{"formula": "titanite-type CaGe2O5", "sg": "C2/c", "case": "+2% biaxial strain in the (001) plane", "xc": "LDA", "calculated lowest direct band-gap energy E_dir [eV]": 2.524}
{"formula": "MgCN2", "sg": "Pnma", "xc": "rMS-RPBEl", "calculated lowest direct band-gap energy E_dir [eV]": 4.768}
{"formula": "MgPbCdZnTe4", "sg": "P2/m", "xc": "HSE06", "calculated lowest direct band-gap energy E_dir [eV]": 1.059}
{"formula": "InAgSe2", "sg": "P-4m2", "case": "on the lattice of AgGaSe2", "xc": "HISS", "calculated lowest direct band-gap energy E_dir [eV]": 1.404, "observed": "unstrained InAgSe2 (chalcopyrite, I-42d): band gap = 1.24 eV"}
{"formula": "LiInRuH6", "sg": "P312", "xc": "HSEsol+SOC", "calculated lowest direct band-gap energy E_dir [eV]": 2.929}
{"formula": "α-MgCl2", "xc": "HSE06+D3(BJ)", "calculated lowest direct band-gap energy E_dir [eV]": 7.032, "observed": "band gap = 9.2 eV"}
{"formula": "ilmenite-type MgGeO3", "sg": "R-3", "xc": "ωB97X", "calculated lowest direct band-gap energy E_dir [eV]": 11.20, "observed": "MgGeO3 (Pbca): optical gap = 5.68 eV (polycrystal, 295 K, diffuse reflectance)"}
{"formula": "epsilon-InSe", "case": "+2.4% uniaxial strain along [0001], other dimensions held", "xc": "Hartree-Fock", "calculated lowest direct band-gap energy E_dir [eV]": 7.024, "observed": "unstrained InSe (P-6m2): band gap = 1.31 eV (4 K, near-band-edge photoluminescence peak)"}
{"formula": "CaMgGe", "sg": "Pnma", "xc": "HSE06", "calculated lowest direct band-gap energy E_dir [eV]": 0.412}
{"formula": "SbS2", "sg": "C2/m", "case": "+1% biaxial strain in the (001) plane, other dimensions held", "xc": "DD-r²SCANH", "calculated lowest direct band-gap energy E_dir [eV]": 1.409}
{"formula": "Cd3ZnS3Te", "sg": "R3m", "xc": "LC-ωPBE", "calculated lowest direct band-gap energy E_dir [eV]": 6.486, "Voigt–Reuss–Hill shear modulus [GPa]": 22.20, "modulus of elasticity (Hill average) [GPa]": 59.99, "second-order elastic constant C11 [GPa]": 100.8, "second-order elastic constant C12 [GPa]": 49.86, "second-order elastic constant C13 [GPa]": 47.89}
{"formula": "SrSeO4", "sg": "I41/a", "xc": "B1WC", "calculated lowest direct band-gap energy E_dir [eV]": 5.589}